(CH6N3)(H2AsO4) (P21/c): calculated and measured properties

Volume. Calculations give 9.02 Å³/atom with r2SCAN+rVV10, 9.162 Å³/atom with r2SCAN+D3(BJ)-ATM, 9.095 Å³/atom with r2SCAN+D3(BJ), 9.357 Å³/atom with rVV10, 9.252 Å³/atom with HSE06+D3 and 9.133 Å³/atom with PET-MAD-S 1.6+D3(BJ) (machine-learned potential). Experiment gives 9.58 Å³/atom (295 K, diffraction).